Q: What does MACE-MPA-0 (machine-learned potential) give for Ga5P3Se3 (Pmm2)?
A: The VRH shear modulus G is 28.75 GPa, the VRH Young's modulus is 73.13 GPa, the Poisson's ratio ν_H in the Hill approximation is 0.272, the polycrystalline P-wave velocity is 4.550 km s⁻¹, the transverse elastic wave velocity in the polycrystal is 2.546 km s⁻¹ and the elastic-constant Debye temperature T_D is 296.3 K.

Task: estimate the r2SCAN+SOC result for BaZnIn3 (I4mm).
Answer: formation energy from the elements -0.5 eV atom⁻¹

Q: What does DFT-HSE06 give for Hf2ScN (P63/mmc) (-1.2% uniaxial strain along [11-20])?
A: The near-Fermi-level density of states (DOS, window half-width ≈ 0.2 eV) is 0.498 states/eV per atom, the E(ε) − E(0) is 1.998 meV/atom and the uniaxial stress (tension positive) is -3.092 GPa.

Task: estimate the SOGGA11-X result for CdHg2Te3 (Cmc21).
Answer: V/N 36 A^3/atom

Task: estimate the rigid-ion Morse (force field) result for ZnTiO3 (P-1) (+1% biaxial strain in the (001) plane).
Answer: V/N 14 A^3/atom

Q: What does DFT-HSE06 give for ZnAs2 (I4122)?
A: The theoretical E_gap is 1.1 eV.
Experimentally, ZnAs2 (monoclinic, P21/c) has a band gap of 1.05 eV (exciton optical spectroscopy).

Task: estimate the r2SCAN+D3(BJ) result for NaH2N (P-421m) (-1.5% biaxial strain in the (001) plane) (remark: without LO-TO splitting).
Answer: highest-frequency Γ mode without LO–TO splitting 3390 1/cm
Measurements on unstrained NaH2N (Fddd) find a highest zone-centre phonon of 3261 cm⁻¹ (powder, 295 K, Raman spectroscopy).

Q: What does HISS give for AgBTe2 (C2/m)?
A: The V/N is 25 A^3/atom.

Task: estimate the DFT-PBEsol result for Y2CS (P63/mmc).
Answer: softest optical mode frequency at q = 0 (negative if unstable) 66.96 1/cm

Q: What does PBE0 give for ilmenite-type CaSnO3?
A: The V/N is 13 A^3/atom.
As measured, CaSnO3 (R-3) has a volume of 13.29 Å³/atom (diffraction).

Q: What does DFT-PBEsol give for SnGeAs2 (I-42d) (on the lattice of ZnGeAs2) (remark: without LO-TO splitting)?
A: The highest-frequency Γ mode without LO–TO splitting is 283 1/cm.

Q: What does rigid-ion Morse (force field) give for delafossite CuAlO2 (R-3m) (+1% uniaxial strain along [0001])?
A: The V/N is 10 A^3/atom.
Experimentally, unstrained CuAlO2 (R-3m) has a volume of 10.04 Å³/atom (diffraction).

Q: What does DFT-PBEsol give for CaMg2Te3 (Cmcm)?
A: The mean clamped-ion dielectric constant is 6.066 and the long-wavelength index of refraction (isotropic average) is 2.463.

Task: estimate the DFT-r2SCAN result for In2PbCl6 (R3).
Answer: theoretical E_gap 3.1 eV

Task: estimate the DFT-r2SCAN result for AgAuI2 (C2/m).
Answer: mass per unit volume 6.583 g cm⁻³, average nearest-neighbor distance ⟨d_NN⟩ 2.628 Å, unit-cell edge length a 7.293 Å, b-axis lattice constant 6.658 Å, lattice parameter c 5.816 Å and β (conventional cell) 93.75 °

Task: estimate the PBEsol+DMFT result for MnZnGe (P4/nmm) (remark: not the ground state).
Answer: theoretical E_gap 0.0 eV

Q: What does r2SCAN+SOC give for HfTi3 (Cmcm)?
A: The formation energy from the elements is 0.0 eV atom⁻¹.

Q: What does HSE06+D3(BJ) give for WMoS2Se2 (P-6m2)?
A: The theoretical E_gap is 1.2 eV.
As measured, WMoS2Se2 (alloy, P63/mmc) has an optical gap of 1.74 eV (nanostructure, UV-Vis absorbance).

Q: What does DFT-r2SCAN give for VCoGe (P63/mmc) (-0.8% biaxial strain in the (0001) plane)?
A: The softest optical mode frequency at q = 0 (negative if unstable) is 20.29 1/cm.

Task: estimate the AM05 result for TiCu5 (Cmmm) (remark: doubtful: it includes the strain energy of another functional's geometry).
Answer: formation energy from the elements 0.0 eV atom⁻¹

Task: estimate the DFT-HSE06 result for Ti4RhIn (P4/mmm) (remark: doubtful: it relaxed to a cell whose proportions differ from the given one's by over 8%; without LO-TO splitting).
Answer: highest-frequency Γ mode without LO–TO splitting 348 1/cm

Q: What does SCAN+rVV10 give for Rb2VMnF6 (Fm-3m)?
A: The formation energy from the elements is -3.1 eV atom⁻¹.

Task: estimate the DFT-PBEsol result for CoPdNi2 (P4/mmm).
Answer: bulk modulus B_0 218 GPa

Task: estimate the DFT-PBEsol result for CaBi2SnO6 (R3) (at 6 GPa).
Answer: V/N 14 A^3/atom

Q: What does DFT (LDA) give for CuAu-ordered CuInSe2 (-1.5% biaxial strain in the (001) plane)?
A: The E(ε) − E(0) is 2.139 meV/atom and the average in-plane stress (tensile positive) is -0.973 GPa.

Task: estimate the r2SCANh result for MgHg3TeSe3 (Cm).
Answer: theoretical E_gap 0.7 eV

Task: estimate the mBJ result for Sr2Zr3O8 (C2/m) (remark: doubtful).
Answer: m_h* (harmonic average over directions) 2.748 m₀

Task: estimate the DFT-r2SCAN result for CMo2 (P-3m1).
Answer: softest optical mode frequency at q = 0 (negative if unstable) 192.6 1/cm

Q: What does rVV10 give for Mo4S5Se3 (P3m1)?
A: The theoretical E_gap is 0.3 eV.

Task: estimate the DFT-PBEsol result for La2CF2 (P-3m1).
Answer: effective mass of electrons 0.65 m₀

Task: estimate the DFT-PBEsol result for Cd3Zn3S2Se4 (Cm).
Answer: theoretical E_gap 0.9 eV

Task: estimate the DFT-PBEsol result for Y2PdAg (P4/mmm).
Answer: mean Fermi velocity ⟨v_F⟩ 5.573 10⁵ m/s